Computed values

We ran DFT-PBEsol on monoclinic Mg$_{2}$GeSiN$_{4}$ in P2$_{1}$, monoclinic (remark: without LO-TO splitting) and found that its highest Γ-point phonon frequency is 898 cm-1.
When orthorhombic SnGeO$_{4}$ in Pmn2$_{1}$, orthorhombic (biaxial ε$_{∥}$ = -1%, (010) plane) is calculated with DFT-PBE, the largest O–ligand distance in the first coordination shell is 2.109 Å.
We ran DFT-PBE on HfSi5N8 in R-3m and found that its ρ is 5.469 g/cm^3, its average nearest-neighbor distance is 1.852 Å, its lattice parameter a is 5.670 Å, its cell parameter along the c axis is 14.10 Å and its mean distance between the hafnium site and the 6 closest atoms is 2.088 Å.
When Mo2Se3Te in P3m1 (+1.2% uniaxial strain along [11-20]) is calculated with DFT (LDA), the calculated energy band gap is 0.51 eV. In the lab, Mo2Se3Te (alloy, P63/mmc) shows an optical gap of 1.42 eV (1 layer, photoluminescence peak).
We ran DFT-r2SCAN on Mn3PtN in R-3m (at 16 GPa) and found that its net magnetic moment μ is 0.00 μB/atom.
When hexagonal Ta$_{2}$NbN$_{3}$ in P$\bar{6}$, hexagonal (biaxial ε$_{∥}$ = +2%, (10$\bar{1}$0) plane) is calculated with DFT-PBEsol, the atomic volume is 11.5 Å3/atom.
We ran DFT-PBEsol on orthorhombic GaAlO$_{3}$ in Imma, orthorhombic and found that its ρ is 5.243 g/cm^3, its average nearest-neighbor distance is 1.847 Å, its lattice parameter a is 5.177 Å, its lattice constant b is 7.456 Å, its cell parameter along the c axis is 4.749 Å and its mean distance between the gallium site and the 12 closest atoms is 2.532 Å.
When Lu2Sn2O7 in Fd-3m is calculated with DFT-PBEsol, the lattice parameter a is 10.25 Å, the ρ is 8.631 g/cm^3 and the average nearest-neighbor distance is 2.096 Å. Experimentally, it has a = 10.294 Å (pyrochlore).
When hexagonal SiGe in P6$_{3}$/mmc, hexagonal is calculated with PBE+SOC (remark: doubtful), the density of electronic states g(E) within roughly 0.2 eV on either side of the Fermi level is 0.345 states/eV per atom.
When Lu$_{2}$Zr$_{2}$O$_{7}$ pyrochlore is calculated with SevenNet-0 (machine-learned potential), the shear modulus (VRH average) is 83.85 GPa, the Hill-averaged Young's modulus is 216.7 GPa, the elastic constant C$_{11}$ is 314.2 GPa, the elastic constant C$_{12}$ is 104.0 GPa and the elastic constant C$_{44}$ is 72.05 GPa.
When monoclinic HgZn$_{5}$Se$_{6}$ in Pm, monoclinic (biaxial ε$_{∥}$ = -1%, (001) plane) is calculated with DFT-r2SCAN, the electron band mass is 0.10 m0.
When tetragonal PbTiO$_{2}$S in P4mm, tetragonal is calculated with PW91, the directional harmonic mean hole mass ⟨1/m$_{h}$*⟩⁻¹ is 0.508 m0.
When hexagonal Ni$_{2}$Sn in P6$_{3}$/mmc, hexagonal (pressure: 10 GPa) is calculated with MACE-MPA-0 (machine-learned potential), the atomic volume is 13.2 Å3/atom.
We ran DFT-PBEsol on YGa2AlN4 in Pm and found that its shortest N nearest-neighbour distance is 1.837 Å and its largest N–ligand distance in the first coordination shell is 2.283 Å.
We ran MACE-MPA-0 (machine-learned potential) on trigonal Fe$_{5}$Mn in P$\bar{3}$m1, trigonal and found that its bulk modulus B is 60 GPa.
When AlTaNbMo3 in Cmm2 is calculated with DFT-PBEsol, the density of electronic states g(E) within roughly 0.2 eV on either side of the Fermi level is 0.514 states/eV per atom.